Calculated properties

DFT (LDA) gives ZrHfSr2O6 (Fm-3m, No. 225) (external pressure of 5 GPa) a volume of 13.3 Å³ per atom.
DFT-PBEsol predicts that ordered Mg0.2Zn0.8O (P3m1, No. 156) (+3% [1-100] uniaxial strain) has a volume of 11.9 Å³ per atom.
DFT-PBE gives Ni9HoGe4 (I4/mcm, No. 140) a volume of 13.1 Å³ per atom.
DFT-PBE predicts that TiNb2TaC4 (P2/m) (-1.2% biaxial strain in the (100) plane) has a volume of 10.8 Å³ per atom.
PET-OMAD-S+D3(BJ) (machine-learned potential) predicts that Sn3TiS5Se3 (P3m1, No. 156) has a volume of 21.2 Å³ per atom.
PET-OMat-S (machine-learned potential) gives NaI (Fm-3m, No. 225) ((110) in-plane biaxial strain of +1.6%) a volume of 35.6 Å³ per atom. Measurements on unstrained NaI (Fm-3m) find a volume of 33.90 Å³/atom (diffraction).
EAM (force field) gives MoCo (R-3m) (-1.5% biaxial strain in the (0001) plane) a volume of 13.7 Å³ per atom.
Stillinger-Weber (force field) predicts that ordered ZnS0.5Se0.5 (P3m1, No. 156) ((0001) in-plane biaxial strain of +1%) has a volume of 21.7 Å³ per atom.